Calculated properties

According to r²SCAN, Nb3 Pd1 (space group Cmmm, no. 65) has a λe-ph of 0.617 and an electronic mean free path at room temperature of 4.689 nm.
At the PBEsol+U level, Ag2 Ni1 O4 Pd1 (space group P2/m, no. 10) (biaxially strained by +2% in the (001) plane) shows an E(ε) − E(0) of 4.820 meV per atom and an average in-plane normal stress (+ tensile, − compressive) of 3.338 GPa.
At the PBEsol level, Cd3 Mg2 S5 (space group R-3m, no. 166) (biaxially strained by +1% in the (10-10) plane) (remark: without LO-TO splitting) shows a maximum zone-center phonon frequency (no LO-TO splitting) of 353 cm^-1.
According to PBEsol+D3, CdI2-type SiS2 (space group P-3m1) has an atomic volume of 17.5 Å³ per atom. In experiments on SiS2 (I-42d), the volume is 21.34 Å³/atom (diffraction).
According to r²SCAN, orthorhombic copper metagermanate (space group Pmma, no. 51) (remark: not the ground state; doubtful: it includes the strain energy of another functional's geometry) has an E_f of -1.36 eV/atom.
At the r²SCAN level, As2 Na2 Th1 (space group P-3m1, no. 164) (remark: without LO-TO splitting) shows a maximum zone-center phonon frequency (no LO-TO splitting) of 199 cm^-1.
According to r2SCAN+D3(BJ), Al2 S1 Se2 (space group Cm, no. 8) has a mean Se NN distance of 2.412 Å and a mean S NN distance of 2.251 Å.
At the r2SCAN+D3(BJ) level, 2H-tin(IV) sulfide ([0001]–[11-20] shear strain: +1.5%) shows an E(ε) − E(0) of 0.151 meV per atom and a τ of 0.140 GPa.
At the HSE06 level, Cd1 Se7 Y4 (space group Cm, no. 8) (in the unit cell of MgY4Se7) shows a calculated minimum direct energy gap of 1.928 eV.
At the PBEsol level, Cd2 Hg4 S1 Te5 (space group P3m1, no. 156) (under uniaxial strain of +1.5% in the [1-100] direction, other dimensions fixed) (remark: without LO-TO splitting) shows a maximum zone-center phonon frequency (no LO-TO splitting) of 257 cm^-1.
At the PET-MAD-S 1.6 (machine-learned potential) level, Au2 Rh1 Sc1 (space group P4/mmm, no. 123) (uniaxially strained by +3% along [110]) shows an E(ε) − E(0) of 3.871 meV per atom and an applied uniaxial stress (σ > 0 for tension) of 2.477 GPa.
According to r2SCAN+D3(BJ), Ag2 Cl6 Zr1 (space group R-3, no. 148) (biaxially strained by -1% in the (0001) plane) has a calculated electronic band gap of 2.93 eV.